At the PET-OMAD-S (machine-learned potential) level, ordered Cs0.25Na0.75I (#221) shows a polycrystalline shear modulus in the Voigt-Reuss-Hill approximation of 6.34 GPa, an E_VRH of 16.30 GPa, a highest zone-center phonon frequency of the computed cell of 127.7 cm^-1, an isotropic Poisson ratio (VRH) of 0.285, a speed of sound (longitudinal, polycrystalline) of 2.430 km/s and a polycrystalline shear wave velocity of 1.333 km/s.

At the DFT (PBEsol) level, LiGaO2 (I41/amd) shows a polycrystalline shear modulus in the Voigt-Reuss-Hill approximation of 92.28 GPa, an E_VRH of 226.1 GPa, a stiffness matrix element C11 of 259.4 GPa, a stiffness matrix element C12 of 107.4 GPa and a stiffness matrix element C13 of 93.49 GPa.

According to PET-OMAD-S (machine-learned potential), chalcopyrite AgInS2 (I-42d) has a polycrystalline shear modulus in the Voigt-Reuss-Hill approximation of 15.39 GPa, an E_VRH of 42.58 GPa, a stiffness matrix element C11 of 73.40 GPa, a stiffness matrix element C12 of 55.78 GPa, a stiffness matrix element C13 of 54.72 GPa and a stiffness matrix element C33 of 69.26 GPa.

According to PET-OMAD-S (machine-learned potential), MgSe (Cmc21) has a polycrystalline shear modulus in the Voigt-Reuss-Hill approximation of 11.29 GPa, an E_VRH of 31.45 GPa, a highest zone-center phonon frequency of the computed cell of 301.8 cm^-1, an isotropic Poisson ratio (VRH) of 0.393, a speed of sound (longitudinal, polycrystalline) of 4.411 km/s and a polycrystalline shear wave velocity of 1.855 km/s.

At the Stillinger-Weber (force field) level, wurtzite zinc selenide (#186) shows a polycrystalline shear modulus in the Voigt-Reuss-Hill approximation of 27.08 GPa, an E_VRH of 71.02 GPa, a stiffness matrix element C11 of 100.5 GPa, a stiffness matrix element C12 of 45.30 GPa, a stiffness matrix element C13 of 42.39 GPa and a stiffness matrix element C33 of 103.2 GPa. As measured, ZnSe (F-43m) has a shear modulus of 29.1 GPa and a Young's modulus of 70.3 GPa (polycrystal, CVD).

At the DFT (PBEsol) level, lead sulfide (#225) (on the lattice of PbSe) shows a polycrystalline shear modulus in the Voigt-Reuss-Hill approximation of 27.17 GPa, an E_VRH of 65.81 GPa, a stiffness matrix element C11 of 90.82 GPa, a stiffness matrix element C12 of 11.52 GPa and a stiffness matrix element C44 of 21.01 GPa. Measurements on unstrained PbS (Fm-3m) find a Young's modulus of 70.2 GPa (300 K, from measured sound speeds, ultrasonic pulse-echo) and a C12 of 29.8 GPa (300 K). Measurements on unstrained PbS (cubic, Fm-3m) find a C44 of 24.8 GPa. Measurements on unstrained PbS (galena, Fm-3m) find a shear modulus of 31.9 GPa (298 K, Voigt-Reuss-Hill average) and a C11 of 127 GPa (single crystal, 298 K).

According to DFT (PBEsol), ZrSiC2 (#156) (+1.2% uniaxial strain along [11-20]) has a polycrystalline shear modulus in the Voigt-Reuss-Hill approximation of 53.26 GPa, an E_VRH of 144.0 GPa, a strain energy of 1.044 meV/atom, a longitudinal stress in uniaxial tension (+) or compression (−) of 2.155 GPa and an isotropic Poisson ratio (VRH) of 0.352.

According to DFT (PBE), wurtzite BeO (P63mc) has a polycrystalline shear modulus in the Voigt-Reuss-Hill approximation of 153.5 GPa, an E_VRH of 370.7 GPa, a stiffness matrix element C11 of 429.1 GPa, a stiffness matrix element C12 of 119.1 GPa and a stiffness matrix element C13 of 84.47 GPa. Experiment gives it a shear modulus of 168 GPa (isotropic average of measured elastic constants), a Young's modulus of 400 GPa (ceramic, hot pressed), a C11 of 470 GPa (bromellite, 298 K), a C12 of 126.5 GPa (wurtzite, single crystal, 298 K, adiabatic) and a C13 of 88.48 GPa (wurtzite, single crystal, 298 K, adiabatic).

At the PET-OMAD-S (machine-learned potential) level, ordered YAs0.75P0.25 (#221) shows a polycrystalline shear modulus in the Voigt-Reuss-Hill approximation of 49.42 GPa, an E_VRH of 124.1 GPa, a highest zone-center phonon frequency of the computed cell of 233.0 cm^-1, an energy relative to the composition-weighted average of YAs and YP in their Fm-3m forms of 5.429 meV/atom, an isotropic Poisson ratio (VRH) of 0.255 and a speed of sound (longitudinal, polycrystalline) of 5.263 km/s.

At the DFT (PBEsol) level, Sc2AsP (P4/mmm) shows a polycrystalline shear modulus in the Voigt-Reuss-Hill approximation of 61.68 GPa, an E_VRH of 153.1 GPa, a highest zone-center phonon frequency of the computed cell of 294.6 cm^-1, an energy relative to the composition-weighted average of ScAs and ScP in their Fm-3m forms of 12.12 meV/atom, an isotropic Poisson ratio (VRH) of 0.241 and a speed of sound (longitudinal, polycrystalline) of 6.489 km/s.

According to PET-OMAD-S (machine-learned potential), rhombohedral KO3Nb has a polycrystalline shear modulus in the Voigt-Reuss-Hill approximation of 44.07 GPa, an E_VRH of 118.1 GPa, a stiffness matrix element C11 of 221.8 GPa, a stiffness matrix element C12 of 89.37 GPa, a stiffness matrix element C13 of 65.52 GPa and a stiffness matrix element C33 of 222.8 GPa.

At the PET-OMAD-S (machine-learned potential) level, ordered Mg0.5Zn0.5Te (#115) shows a polycrystalline shear modulus in the Voigt-Reuss-Hill approximation of 16.04 GPa, an E_VRH of 42.59 GPa, a highest zone-center phonon frequency of the computed cell of 270.0 cm^-1, an energy relative to the composition-weighted average of ZnTe and MgTe in their F-43m forms of 17.35 meV/atom, an isotropic Poisson ratio (VRH) of 0.328 and a speed of sound (longitudinal, polycrystalline) of 3.656 km/s.

According to DFT (PBEsol), cubic dicalcium silicide has a polycrystalline shear modulus in the Voigt-Reuss-Hill approximation of 25.45 GPa, an E_VRH of 62.70 GPa, a stiffness matrix element C11 of 85.45 GPa, a stiffness matrix element C12 of 15.75 GPa and a stiffness matrix element C44 of 20.58 GPa.

At the PET-OMAD-S (machine-learned potential) level, inverse perovskite InTi3C shows a polycrystalline shear modulus in the Voigt-Reuss-Hill approximation of 79.04 GPa, an E_VRH of 201.0 GPa, a stiffness matrix element C11 of 283.4 GPa, a stiffness matrix element C12 of 78.38 GPa, a stiffness matrix element C44 of 66.37 GPa and an isotropic Poisson ratio (VRH) of 0.272.

According to PET-OMAD-S (machine-learned potential), B2 AgSc (#221) has a polycrystalline shear modulus in the Voigt-Reuss-Hill approximation of 32.17 GPa, an E_VRH of 85.75 GPa, a stiffness matrix element C11 of 107.4 GPa, a stiffness matrix element C12 of 74.56 GPa, a stiffness matrix element C44 of 50.31 GPa and an isotropic Poisson ratio (VRH) of 0.333.

At the PET-OMAD-S (machine-learned potential) level, ordered Sc0.5Al0.5N (#160) shows a polycrystalline shear modulus in the Voigt-Reuss-Hill approximation of 63.71 GPa, an E_VRH of 169.1 GPa, a stiffness matrix element C11 of 271.6 GPa, a stiffness matrix element C12 of 107.7 GPa, a stiffness matrix element C13 of 97.02 GPa and a stiffness matrix element C33 of 324.3 GPa.